Simulation summary

## SrAuAs (P-6m2)
revTPSS results
atomic volume: 24.7 Å^3/atom

## Y8Te3 (R-3m)
SevenNet-0 (machine-learned potential) results
atomic volume: 32.0 Å^3/atom

## VRh (P4/mmm), at 9 gigapascals
AM05 results
atomic volume: 12.7 Å^3/atom
measured: VRh (P4/mmm) at ambient pressure: volume = 13.58 Å³/atom (diffraction)

## TiNi6As (P4/mmm)
HSE06 hybrid DFT results
density of states N(E) averaged over approximately E<sub>F</sub> ± 0.2 eV: 0.297 states/eV per atom

## Pt2PdFe9 (P4/mmm)
PBEsol+SOC results
density of states N(E) averaged over approximately E<sub>F</sub> ± 0.4 eV: 1.204 states/eV per atom
highest spin moment of any atom: 2.663 μ_B
maximum on-site orbital magnetic moment (absolute value): 0.085 μ_B

## LiRhSe<sub>2</sub> (R-3m)
DFT (PBEsol) results
formation energy: -0.68 eV/atom

## Ge<sub>2</sub>H<sub>4</sub>O<sub>2</sub>SSe (Pc), at 4 gigapascals
optB88-vdW results
hole effective mass (harmonic mean over directions): 1.062 m0

## In<sub>2</sub>Ga<sub>2</sub>SSe<sub>5</sub> (P-3m1)
rev-vdW-DF2 results
remark: doubtful: the average over energy may be far from the value at the Fermi level itself, and can even change the other way
density of states N(E) averaged over approximately E<sub>F</sub> ± 0.2 eV: 0.401 states/eV per atom